| formula | space group | system | lab value | method | remark | result |
|---|---|---|---|---|---|---|
| ZnCdTe2 | P3m1 | -2.25% uniaxial strain along [11-20] | - | DFT (PBE) | - | unit-cell edge length a 4.516 Å; unit cell dimension c 29.97 Å; density 5.524 g/cm3; average nearest-neighbour interatomic distance 2.743 Å; d_min(Zn–first shell) 2.677 Å; longest Zn bond length in the first coordination shell 2.743 Å |
| Zn2As2O7 | C2/m | - | - | DFT (PBEsol) | - | unit-cell edge length a 6.464 Å; unit-cell parameter b 8.590 Å; unit cell dimension c 4.824 Å; density 4.981 g/cm3; average nearest-neighbour interatomic distance 1.768 Å; β angle of the conventional unit cell 102.2 degrees |
| Fe3CoNi2 | Pmmm | at 7.5 GPa | - | DFT (PBE) | - | unit-cell edge length a 2.484 Å; unit-cell parameter b 3.514 Å; unit cell dimension c 7.506 Å; density 8.716 g/cm3; average nearest-neighbour interatomic distance 2.484 Å; d_min(Co–first shell) 2.484 Å |
| WMoS3Se | P3m1 | - | - | PBE+D3(BJ) | - | unit-cell edge length a 3.181 Å; unit cell dimension c 12.27 Å; density 7.025 g/cm3; average nearest-neighbour interatomic distance 2.425 Å; d_min(Mo–first shell) 2.397 Å; longest Mo bond length in the first coordination shell 2.518 Å |
| VGe3 | Pm-3n | +0.75% uniaxial strain along [111] | - | DFT (PBEsol) | - | unit-cell edge length a 5.014 Å; density 7.082 g/cm3; average nearest-neighbour interatomic distance 2.578 Å; d_min(Ge–first shell) 2.507 Å; longest Ge bond length in the first coordination shell 3.087 Å; mean transverse normal strain -0.389 % |
| K2Sn2Se5 | C2/c | -1% biaxial strain in the (010) plane | - | DFT (PBEsol) | - | unit-cell edge length a 11.43 Å; unit-cell parameter b 8.308 Å; unit cell dimension c 11.77 Å; density 4.435 g/cm3; average nearest-neighbour interatomic distance 2.719 Å; d_min(K–first shell) 3.269 Å |
| rhombohedral BiFeO3 | R3c | - | a = 5.564, c = 13.835 Å (296 K, diffraction), density = 8.4 g/cm³ | r2SCAN meta-GGA | not the ground state | unit-cell edge length a 5.598 Å; unit cell dimension c 13.98 Å; density 8.215 g/cm3; average nearest-neighbour interatomic distance 2.011 Å |
| SnGeO4 | Pmn21 | - | - | DFT (PBE) | - | unit-cell edge length a 3.093 Å; unit-cell parameter b 9.342 Å; unit cell dimension c 4.633 Å; density 6.335 g/cm3; average nearest-neighbour interatomic distance 1.963 Å; d_min(O–first shell) 1.911 Å |
| PdNi6AgIn4 | Pmm2 | - | - | DFT (PBE) | - | unit-cell edge length a 4.432 Å; unit-cell parameter b 5.185 Å; unit cell dimension c 8.868 Å; density 8.357 g/cm3; average nearest-neighbour interatomic distance 2.569 Å; d_min(In–first shell) 2.589 Å |
| HfTiNb2C2N2 | P3m1 | -1% uniaxial strain along [11-20] | - | r2SCAN meta-GGA | - | unit-cell edge length a 3.071 Å; unit cell dimension c 10.72 Å; density 8.862 g/cm3; average nearest-neighbour interatomic distance 2.194 Å; d_min(Hf–first shell) 2.227 Å; longest Hf bond length in the first coordination shell 2.280 Å |
| Sn4GeSe10 | P-3m1 | - | - | PBE+D3(BJ) | - | unit-cell edge length a 3.793 Å; unit cell dimension c 29.83 Å; density 5.973 g/cm3; average nearest-neighbour interatomic distance 2.698 Å; d_min(Se–first shell) 2.629 Å; longest Se bond length in the first coordination shell 2.717 Å |
| Lu2ScNi2 | P4/mbm | - | - | DFT (PBE) | - | unit-cell edge length a 7.121 Å; unit cell dimension c 3.864 Å |
| Mn3Ni9Ga4 | P4/mmm | -0.8% biaxial strain in the (001) plane | - | DFT (PBE) | - | unit-cell edge length a 5.328 Å; unit cell dimension c 6.762 Å; density 8.407 g/cm3; average nearest-neighbour interatomic distance 2.520 Å; d_min(Ga–first shell) 2.519 Å; longest Ga bond length in the first coordination shell 2.664 Å |
| CsCrP2Se7 | C2 | +1% uniaxial strain along [100] | - | DFT (PBE) | - | unit-cell edge length a 9.321 Å; unit-cell parameter b 10.27 Å; unit cell dimension c 7.422 Å; density 3.779 g/cm3; average nearest-neighbour interatomic distance 2.397 Å; d_min(P–first shell) 2.210 Å |
| ErMnGe3 | P63/mmc | - | - | DFT (PBE) | - | unit-cell edge length a 6.096 Å; unit cell dimension c 5.558 Å |
| Cu2ZnHfSe4 | I-4 | -2% uniaxial strain along [001] | - | DFT (PBEsol) | - | unit-cell edge length a 5.671 Å; unit cell dimension c 11.12 Å; density 6.381 g/cm3; average nearest-neighbour interatomic distance 2.419 Å; d_min(Se–first shell) 2.397 Å; longest Se bond length in the first coordination shell 2.522 Å |
| Na2Sr2CS | P-6 | - | - | DFT (PBEsol) | - | unit-cell edge length a 7.211 Å; unit cell dimension c 8.595 Å; density 3.415 g/cm3; average nearest-neighbour interatomic distance 2.780 Å; d_min(S–first shell) 2.802 Å; longest S bond length in the first coordination shell 3.116 Å |
| TaHf2NbGe4 | Pmmm | +1.2% biaxial strain in the (001) plane | - | DFT (PBEsol) | - | unit-cell edge length a 3.793 Å; unit-cell parameter b 4.883 Å; unit cell dimension c 7.565 Å; density 10.92 g/cm3; average nearest-neighbour interatomic distance 2.662 Å; d_min(Ge–first shell) 2.644 Å |
| InGaZnO4 | R3m | - | InGaZnO4 (amorphous): density = 5.9 g/cm³ (film, X-ray reflectivity) | DFT (PBE) | - | unit-cell edge length a 3.356 Å; unit cell dimension c 26.11 Å; density 6.140 g/cm3; average nearest-neighbour interatomic distance 2.009 Å; d_min(Zn–first shell) 1.997 Å; longest Zn bond length in the first coordination shell 2.021 Å |
| MnFeAlSb | P2_1 | +1.5% uniaxial strain along [001] | - | DFT (PBE) | - | unit-cell edge length a 4.852 Å; unit-cell parameter b 4.927 Å; unit cell dimension c 4.986 Å; density 7.232 g/cm3; average nearest-neighbour interatomic distance 2.513 Å; d_min(Al–first shell) 2.467 Å |
| FeNiB2 | P2_1/m | +1.5% uniaxial strain along [100] | - | DFT (PBEsol) | - | unit-cell edge length a 3.980 Å; unit-cell parameter b 3.008 Å; unit cell dimension c 5.157 Å; density 7.328 g/cm3; average nearest-neighbour interatomic distance 1.944 Å; d_min(Fe–first shell) 2.069 Å |
| Mn2CuCoGe2 | P-6m2 | -0.8% uniaxial strain along [1-100] | - | DFT (PBE) | - | unit-cell edge length a 4.090 Å; unit cell dimension c 5.277 Å; density 8.152 g/cm3; average nearest-neighbour interatomic distance 2.441 Å; d_min(Mn–first shell) 2.600 Å; longest Mn bond length in the first coordination shell 2.731 Å |
| HfZrTi2N4 | Cm | +3% uniaxial strain along [010] | - | DFT (PBEsol) | - | unit-cell edge length a 10.17 Å; unit-cell parameter b 3.192 Å; unit cell dimension c 5.343 Å; density 8.183 g/cm3; average nearest-neighbour interatomic distance 2.136 Å; d_min(N–first shell) 2.101 Å |
| wurtzite ZnS | P6_3mc | - | a = 3.822, c = 6.259 Å (hexagonal), density = 4.09 g/cm³ (wurtzite 2H, X-ray density) | DFT (PBEsol) | - | unit-cell edge length a 3.784 Å; unit cell dimension c 6.211 Å; density 4.203 g/cm3; average nearest-neighbour interatomic distance 2.320 Å |
| FePtNi4 | P3m1 | +0.5% biaxial strain in the (0001) plane | - | DFT (PBEsol) | - | unit-cell edge length a 2.573 Å; unit cell dimension c 12.19 Å; density 11.54 g/cm3; average nearest-neighbour interatomic distance 2.463 Å; d_min(Ni–first shell) 2.430 Å; longest Ni bond length in the first coordination shell 2.664 Å |
| Li2O | Fm-3m | at 8 GPa | Li2O (CaF2 type, Fm-3m) at ambient pressure: density = 2.013 g/cm³; Li2O (Fm-3m) at ambient pressure: a = 4.612 Å (diffraction) | r2SCAN meta-GGA | - | unit-cell edge length a 4.464 Å; density 2.231 g/cm3; average nearest-neighbour interatomic distance 1.933 Å; d_min(Li–first shell) 1.933 Å; longest Li bond length in the first coordination shell 1.933 Å; dilatation ΔV/V -6.960 % |
| Ga2PAs | R3m | R3m order with 25% unlike pairs | - | DFT (PBE) | - | unit-cell edge length a 3.992 Å; unit cell dimension c 38.78 Å; density 4.567 g/cm3; average nearest-neighbour interatomic distance 2.416 Å |
| FeCo3 | Cmmm | +2.25% uniaxial strain along [001] | - | DFT (PBEsol) | - | unit-cell edge length a 4.969 Å; unit-cell parameter b 6.857 Å; unit cell dimension c 2.537 Å; density 8.939 g/cm3; average nearest-neighbour interatomic distance 2.468 Å; d_min(Fe–first shell) 2.468 Å |
| InGa2AlO6 | R3 | - | - | DFT (PBE) | - | unit-cell edge length a 5.123 Å; unit cell dimension c 13.77 Å; density 6.004 g/cm3; average nearest-neighbour interatomic distance 1.951 Å |
| orthorhombic PtSi | Pnma | -1.2% biaxial strain in the (001) plane | PtSi (oP8, Pnma): a = 5.93 Å (on the paper's own axes); unstrained PtSi (orthorhombic, Pnma): density = 12.4 g/cm³ (298 K) | DFT (PBE) | - | unit-cell edge length a 5.595 Å; unit-cell parameter b 3.590 Å; unit cell dimension c 6.066 Å; density 12.16 g/cm3; average nearest-neighbour interatomic distance 2.438 Å; d_min(Si–first shell) 2.438 Å |
| TiVCo2Si2 | Pmn21 | +1.5% biaxial strain in the (001) plane | - | DFT (PBE) | - | unit-cell edge length a 3.676 Å; unit-cell parameter b 6.124 Å; unit cell dimension c 6.799 Å; density 5.920 g/cm3; average nearest-neighbour interatomic distance 2.373 Å; d_min(V–first shell) 2.572 Å |
| KSnO3 | P4mm | - | - | DFT (PBEsol) | - | unit-cell edge length a 3.756 Å; unit cell dimension c 5.871 Å; density 4.127 g/cm3; average nearest-neighbour interatomic distance 2.154 Å |